Computed values

According to an estimate of Ce³⁺'s light (PBEsol ΔSCF and a learned potential's force constants), K2Ba3Mg2H12 [R-3m] has an estimated Ce³⁺ Stokes shift of 0.23 eV and an estimated PL linewidth of each Ce(III) doublet component at room temperature of 291 meV.

At the r²SCAN level, a (100) slab of orthorhombic Na2GeO3 (sodium germanate) [Cmc21, #36] shows a surface energy σ of 0.46 J m⁻².

According to r²SCAN, the (110) surface of Ag2CuSbS4 [I-42m] has a surface energy σ of 0.33 J m⁻².

According to r2SCAN+rVV10, the (100) surface of Na2SbOF5 [Pmn21] has an ionization energy of 5.79 eV.